Simulation summary

Within MACE-MPA-0 (machine-learned potential), MgZnSiO4 (space group Imma) (+1.6% biaxial strain in the (001) plane) is found to have an energy relative to the unstrained cell of 2.962 meV/atom and a mean in-plane stress, positive in tension of 2.846 GPa.
V3W (space group Fm-3m) was studied in SevenNet-0 (machine-learned potential), where its volume equals 14 Å³ per atom.
Within PET-MAD-S 1.6 (machine-learned potential), GeSi3O8 (space group Cmmm) (-3% biaxial strain in the (010) plane) (remark: without LO-TO splitting) is found to have a highest zone-center phonon frequency of 989 cm⁻¹.
Ag2CeAs2 (space group P-3m1) was studied in GGA-PBE, where its volume equals 22 Å³ per atom.
Within MACE-MPA-0 (machine-learned potential), ordered Ta0.5Nb0.5C (space group R-3m) (+1.2% biaxial strain in the (0001) plane) is found to have an energy relative to the unstrained cell of 6.014 meV/atom and a mean in-plane stress, positive in tension of 6.969 GPa.
ordered Hf0.5Zr0.5O2 (space group P2_1/m) (+1.12% shear strain between [001] and [010]) was studied in GGA-PBE, where its mean distance to the nearest neighbour equals 2.067 Å, its shortest distance from Zr to its first shell of neighbours equals 2.076 Å and its longest distance from Zr to its first shell of neighbours equals 2.083 Å.
ordered Mg0.5Zn0.5Se (space group P3m1) (+1.6% biaxial strain in the (0001) plane, other dimensions held) was studied in PET-OMAD-S+D3(BJ) (machine-learned potential), where its energy relative to the unstrained cell equals 4.606 meV/atom and its mean in-plane stress, positive in tension equals 1.915 GPa.
FeGeSi (space group Ima2) (+5.4% shear strain between [001] and [100]) was studied in GGA-PBE, where its mean distance to the nearest neighbour equals 2.426 Å, its shortest distance from Ge to its first shell of neighbours equals 2.464 Å and its longest distance from Ge to its first shell of neighbours equals 2.583 Å.
Within GGA-PBE, δ-molybdenum mononitride (space group P6_3mc) (+2% uniaxial strain along [0001]) is found to have a mean transverse strain of -0.579 %.
ordered In0.5Al0.5N (space group Cm) (+1.6% biaxial strain in the (001) plane) was studied in revTPSS, where its mean electron effective mass equals 0.14 electron masses.
Experimentally, Bi2Se3 (rhombohedral tetradymite, R-3m) at ambient pressure has a band gap of 0.22 eV (10 K, luminescence). bismuth(III) selenide (Bi2Se3) (space group Pnma) (at 3 GPa) was studied in LDA, where its theoretical smallest direct gap equals 0.747 eV.
Within bond-order (force field), Cd4SeTe3 (space group P1) (Cm order with 42% unlike pairs) is found to have a volume of 32 Å³ per atom.
InGa2N3 (space group P3m1) was studied in GGA-PBEsol, where its lattice constant a equals 3.293 Å, its lattice constant c equals 16.22 Å, its density equals 6.458 g/cm³ and its mean distance to the nearest neighbour equals 1.970 Å.
Within rev-vdW-DF2, ordered Sn0.4Ge0.6Se (space group C2/m) (-1% biaxial strain in the (001) plane) is found to have an energy relative to the unstrained cell of 1.736 meV/atom and a mean in-plane stress, positive in tension of -1.109 GPa.
Within r²SCAN, Mg3ZnO4 (space group R-3m) is found to have a volume of 9 Å³ per atom.
YPdGe (space group F-43m) was studied in GGA-PBE, where its bulk modulus equals 88 GPa.
Measurements on ZnIn2Te4 (I-4) find a smallest direct gap of 1.87 eV (reflectivity). Within HSE06@PBE, zinc indium telluride (ZnIn2Te4) (space group I-4) is found to have a theoretical smallest direct gap of 1.436 eV.
Within GGA-PBEsol, ScTaNb2Mn2 (space group Imm2) (-2% biaxial strain in the (001) plane) is found to have a longest distance from Nb to its first shell of neighbours of 3.035 Å and a strain normal to the (001) plane of 2.629 %.
Within PET-OMat-S (machine-learned potential), a 2D form of SnSb2Te4 (+1.6% biaxial strain in its plane) (remark: without LO-TO splitting) is found to have a highest zone-center phonon frequency of 151 cm⁻¹.
Within GGA-PBE, SnSi2Ge3 (space group I-4m2) (+1.5% biaxial strain in the (001) plane) is found to have a mean in-plane stress, positive in tension of 1.723 GPa.
When unstrained AlCu (η, C2/m) is measured, the density is 5.31 g/cm³. AlCu (space group R-3m) (-1% biaxial strain in the (0001) plane) was studied in GGA-PBEsol, where its lattice constant a equals 2.721 Å, its lattice constant c equals 12.27 Å, its density equals 5.732 g/cm³, its mean distance to the nearest neighbour equals 2.579 Å, its shortest distance from Al to its first shell of neighbours equals 2.579 Å and its longest distance from Al to its first shell of neighbours equals 2.721 Å.
Li2NbBiO6 (space group R-3) (+2.4% biaxial strain in the (0001) plane) was studied in HSE06@PBE, where its theoretical band gap equals 2.9 eV.
Within r²SCAN, Ni6Al2BiSb (space group Pmm2) is found to have a volume of 15 Å³ per atom.
Experimentally, Cd2SnO4 (Pbam) has a = 5.546, b = 9.888, c = 3.193 Å (diffraction, on the paper's own axes). cadmium orthostannate (Cd2SnO4) (space group Pbam) was studied in GGA-PBE (remark: doubtful), where its lattice constant b equals 10.13 Å.
GaAlAsSb (space group P3m1) (+2% biaxial strain in the (0001) plane, other dimensions held) was studied in GGA-PBEsol (remark: doubtful: the gap is so narrow that the bands may be crossed or inverted), where its theoretical smallest direct gap equals 0.138 eV.
ScInO3 (space group R32) (+3% biaxial strain in the (0001) plane) was studied in HSE, where its theoretical band gap equals 4.1 eV.
tantalum monocarbide (TaC) (space group P6_3/mmc) (started as wurtzite) was studied in GGA-PBE (remark: doubtful: it includes the strain energy of another functional's geometry), where its energy relative to the rocksalt structure equals 177.3 meV/atom.
Within GGA-PBE, a 2D form of tin(IV) sulfide (SnS2) is found to have an ionization potential of 6.8 eV.
Fe2CS (space group Pmc21) was studied in PET-OMat-S (machine-learned potential), where its volume equals 10 Å³ per atom.
Within GGA-PBEsol, TiMoP (space group Pmn21) (+2.4% biaxial strain in the (001) plane) (remark: doubtful) is found to have an energy relative to the unstrained cell of 18.57 meV/atom.
In experiments on YAlO3 (Pnma), a = 3.68 Å (perovskite, pseudocubic one-formula cell, on the paper's own axes) and the density is 5.35 g/cm³ (perovskite, from unit-cell volume). yttrium orthoaluminate perovskite was studied in GGA-PBE, where its lattice constant a equals 5.383 Å, its lattice constant b equals 7.439 Å, its lattice constant c equals 5.213 Å, its density equals 5.215 g/cm³, its mean distance to the nearest neighbour equals 1.989 Å and its shortest distance from Al to another atom equals 1.920 Å.
Sr2HfTiO6 (space group P4/mmm) (at 12 GPa) was studied in r²SCAN, where its lattice constant a equals 3.950 Å, its lattice constant c equals 7.839 Å, its density equals 6.758 g/cm³, its mean distance to the nearest neighbour equals 2.099 Å, its shortest distance from Hf to its first shell of neighbours equals 1.975 Å and its longest distance from Hf to its first shell of neighbours equals 2.032 Å.